Calculated properties

[PET-MAD-S 1.6 (machine-learned potential)] tetragonal ZrTaC2 (P4/mmm): E_f = -0.88 eV atom⁻¹
[DFT-PBE] ordered Al0.5In0.25Ga0.25Te0.25Se0.75, isolated sheet, biaxial strain ε_∥ = +2% (remark: doubtful): electron affinity = 4.11 eV
[r²SCAN0] ScGa2BN4 (Pm): calculated E_gap = 4.56 eV
[SevenNet-l3i5 (machine-learned potential)] orthorhombic PbHf3Se8 (Cmmm), uniaxial strain ε = -0.75% along [010]: strain energy per atom = 0.384 meV per atom, stress along the uniaxial loading direction (positive for tension) = -0.587 GPa
[DFT-PBEsol] ScInN2 (P3m1), at 5 GPa: C44 = 50.85 GPa, transverse acoustic velocity v_T in polycrystalline form = 2.786 km s⁻¹, θ_D from the mean sound velocity = 385.7 K
[DFT-PBE] hexagonal MgGeN2 (P-6m2) (remark: doubtful): density of states within about 0.2 eV of the Fermi energy = 0.085 states/eV per atom
[r²SCAN+rVV10] anti-CdI2-type Ti2O (P-3m1), +0.5% (0001) biaxial strain: density of states within about 0.2 eV of the Fermi energy = 0.329 states/eV per atom
[DFT-PBEsol] MoSe2, isolated sheet: work function Φ = 5.07 eV
[DFT (LDA)] hexagonal Pd6Ge2Si (P-62m), ordering with P-62m symmetry, 50% of pairs unlike: density of states within about 0.4 eV of the Fermi energy = 0.246 states/eV per atom
[PET-OMat-S (machine-learned potential)] HfSi5N8 (R-3m): V/N = 9.4 Å³/atom
[PET-OMat-S (machine-learned potential)] Al5BN3P3 (Cm): V/N = 14.1 Å³/atom
[DFT-PBEsol] trigonal AlNO4 (P3_121): ε(0) = 7.9
[DFT-r2SCAN] GeTi3O8 (C2/m): calculated E_gap = 1.86 eV
[WC] Heusler Ni2MgSn: V/N = 14.3 Å³/atom; vs observed: volume = 14.17 Å³/atom (diffraction)
[MACE-MPA-0 (machine-learned potential)] monoclinic ordered Hf0.5Ti0.5NiSi2 (Pm) (remark: without LO-TO splitting): highest phonon wavenumber at q = 0 (without LO–TO splitting) = 331 cm⁻¹
[PET-OMat-S (machine-learned potential)] tetragonal Ba2Mn2Sb3Bi (I4mm), +3% (001) biaxial strain: strain energy per atom = 7.454 meV per atom, mean in-plane normal stress in the tension-positive convention = 1.303 GPa
[MACE-MPA-0 (machine-learned potential)] rhombohedral Hf2CN (R-3m), -1% (0001) biaxial strain: V/N = 11.8 Å³/atom
[DFT-PBE] tetragonal Rb2PbCdBr6 (P4/mmm), external pressure of 1.5 GPa: cell length a = 5.711 Å, length of lattice vector c = 11.19 Å, theoretical density = 4.415 g cm⁻³, mean nearest-neighbour (NN) spacing = 2.989 Å, mean distance d_avg of the 2 nearest atoms from the Cd site = 2.646 Å
[DFT-PBEsol] orthorhombic HfVTi2O8 (Cmmm): cell length a = 6.537 Å, b = 6.558 Å, length of lattice vector c = 5.973 Å, theoretical density = 5.877 g cm⁻³, mean nearest-neighbour (NN) spacing = 1.942 Å, shortest center-to-vertex distance in the O coordination polyhedron = 1.900 Å
[PET-OMat-S (machine-learned potential)] RhRuAl2 (P4/mmm): lowest zone-centre optic mode frequency (negative when imaginary) = 148.3 cm⁻¹
[MACE-MPA-0 (machine-learned potential)] hcp Co (P6_3/mmc): V/N = 10.9 Å³/atom; vs observed: volume = 11.07 Å³/atom (diffraction)
[non-SCC DFTB (tight binding)] orthorhombic tridymite (SiO2) (C222_1), +2% strain along [001], no Poisson relaxation: strain energy per atom = 0.971 meV per atom, stress along the uniaxial loading direction (positive for tension) = 1.089 GPa
[DFT-r2SCAN] hexagonal CaMg4Y (P-6m2), +0.8% (0001) biaxial strain (remark: doubtful: it includes the strain energy of another functional's geometry): strain energy per atom = -0.615 meV per atom
[DFT-PBEsol] rutile-type NiF2 (remark: doubtful): orientationally averaged effective hole mass (harmonic average) = 6.527 m_e
[DFT-r2SCAN] Ag3In4 (I4/mmm), -0.75% uniaxial strain along [001]: cell length a = 3.367 Å, length of lattice vector c = 27.11 Å, theoretical density = 8.462 g cm⁻³, mean nearest-neighbour (NN) spacing = 3.005 Å, shortest center-to-vertex distance in the In coordination polyhedron = 2.958 Å, maximum distance from In to its first-shell neighbors = 3.367 Å
[DFT-PBEsol] orthorhombic TaNb2N3 (Amm2): V/N = 10.6 Å³/atom
[DFT-PBEsol] rhombohedral TiCrC2 (R-3m), uniaxial strain ε = -3.6% along [0001]: density of states within about 0.2 eV of the Fermi energy = 0.572 states/eV per atom, average band velocity magnitude at E_F = 2.733 10⁵ m/s, strain energy per atom = 18.24 meV per atom, stress along the uniaxial loading direction (positive for tension) = -17.63 GPa
[PBE+D3(BJ)] hexagonal BePbN2 (P-6m2): E_f = 1.24 eV atom⁻¹
[PET-OMat-S (machine-learned potential)] cubic ordered Si0.625Ge0.375 (P-43m), -2% (110) biaxial strain: strain energy per atom = 9.460 meV per atom, mean in-plane normal stress in the tension-positive convention = -3.610 GPa
[PET-OMat-S (machine-learned potential)] spinel CdAl2Se4: polycrystalline longitudinal elastic wave velocity v_l = 4.502 km s⁻¹, transverse acoustic velocity v_T in polycrystalline form = 2.301 km s⁻¹, θ_D from the mean sound velocity = 267.7 K
[PBE0@PBE] monoclinic GaAl5P6 (Pm): calculated E_gap = 2.90 eV
[DFT-PBE] trigonal Y2O2Se (P-3m1): lowest zone-centre optic mode frequency (negative when imaginary) = 133.4 cm⁻¹, average high-frequency dielectric constant = 5.540